DFT results

ordered Mg0.75Zn0.25O (space group Pm-3m) | AMSET without the carriers' screening of phonons (r2SCAN's bands fitted to HSE06's, with spin-orbit coupling) | fraction of electron scattering due to polar phonons in the pure crystal at 900 K 99 % | thermoelectric power factor (PF) anisotropy ratio, best/worst axis, with electron doping optimised for the best axis (AMSET, T = 900 K) 1.0 | maximum n-type power factor along the best axis at 900 K (AMSET) 2.2 μW/(cm K²) | AMSET n-type conductivity at 900 K for n = 10¹⁹ cm⁻³ 21 S/cm | electron drift mobility μ computed using AMSET at a carrier density of 10¹⁹ cm⁻³ and 900 K 13 cm²/Vs
Ni4Si(010) slab (space group Cmmm) | r2SCAN | γ_surf 2.43 J/m^2
magnesium scandium sulfide (MgSc2S4) (space group Fd-3m) | G0W0@r2SCAN | fast impact-ionisation onset E_onset (electrons, G0W0) 6.72 eV | calculated G₀W₀ QP energy gap taken as input to the ionization rates 3.38 eV | onset energy of fast impact ionization for holes (G0W0) 11.6 eV | G_0W_0 lifetime τe at E − E_CBM = 15 eV 0.55 fs; vs measured: band gap = 3.0 eV (powder, 300 K, optical)
Y3Zr5O3N4 (space group R3m) | r2SCAN | r2SCAN electron-phonon resistivity at 300 K in the lowest-resistivity direction 48.96 μΩ-cm | resistivity anisotropy ρ_max/ρ_min (r2SCAN) 4.58 | phonon contribution to the resistivity at 77 K (Ziman formula, r2SCAN meta-GGA) 7.39 μΩ-cm | phonon-limited TCR at 300 K 0.401 % per K | electron transport lifetime τtr at 300 K (Drude model, r2SCAN) 6.1 fs | unscreened plasma frequency ωp from the r²SCAN functional 3.48 eV
Mg3NiO4 (space group Pm-3m) | r2SCAN | Λ50 at 300 K (phonon BTE, r2SCAN) 206.1 nm | four-phonon scattering fraction for heat-carrying modes at 300 K from the Boltzmann transport equation with r2SCAN 5.8 %
GeVO4 (space group Cmmm) | r2SCAN+U | max. atomic moment 0.79 μB | μ0M 0.00 T | energetic preference for ferromagnetism over the lowest-lying alternative ordering -12 meV per magnetic atom
ZrNb2Pd9(107) slab (space group I4/mmm) | r2SCAN | work function φ 4.10 eV
La2ReO5 (space group I4/m) | r2SCAN | density ρ 7.49 g/cm³ | formation energy with respect to competing phases -48 meV atom⁻¹ | cohesion energy 6.77 eV per atom
PbBi2Se4 (space group R-3m) | HSE06 | calculated bandgap energy 0.90 eV; vs measured: band gap = 0.32 eV
Zr3ZnO (space group Cmcm) | r2SCAN | r2SCAN electron-phonon resistivity at 300 K in the lowest-resistivity direction 28.10 μΩ-cm
Mg2CdZn2Se5 (space group Imm2) | r2SCAN | EPC constant λ at a p-type doping level of 0.05 holes/atom (r2SCAN) 0.198 | ω_log (r2SCAN, 0.05 holes/atom) 9.3 meV | Tc (anisotropic, r2SCAN, 0.05 holes/atom) 0.0 K | r2SCAN-calculated critical temperature for superconductivity at a hole doping level of 0.05 per atom 0.0 K
LaCu3S3 (space group R-3) | r2SCAN | ΔHf -1.03 eV per atom
Gd2AuBi4 (space group P-4m2) | r2SCAN+rVV10 | max. atomic moment 7.11 μB | μ0M 0.00 T | absolute spin polarisation at the Fermi level 0.00 % | energetic preference for ferromagnetism over the lowest-lying alternative ordering -16 meV per magnetic atom
Zn2Si2AsP3 (space group C2), temperature: 600, bands: hse06, carriers: holes, doping: 19 | AMSET without the carriers' screening of phonons (r2SCAN's bands fitted to HSE06's, without spin-orbit coupling) | thermoelectric power from AMSET for 10¹⁹ holes/cm³ at 600 K 406 μV K⁻¹ | peak thermoelectric power factor (PF) for holes along the most favorable axis calculated with AMSET at 600 K 53.6 μW/(cm K²) | AMSET peak σS² along the most favorable axis divided by σS² along the least favorable axis at equal p-type doping and 600 K 1.2
Gd3MgO (space group Pm-3m) | Boltzmann equation in r2SCAN (remark: without scattering by electrons or spins; metallic, and in good metals electrons carry most of the heat; the lattice part leaves out scattering by electrons, so may be too high) | lattice thermal conductivity anisotropy ratio κ_max/κ_min at 300 K (BTE, r2SCAN) 1.00 | lowest directional κL at 300 K (r2SCAN, phonon BTE) 7.35 W m-1 K-1 | r2SCAN direction-averaged lattice thermal conductivity κL at 300 K 7.35 W m-1 K-1
aluminium selenate (Al2(SeO4)3) (space group R-3) | r2SCAN | mean atomic volume 13.1 Å3/atom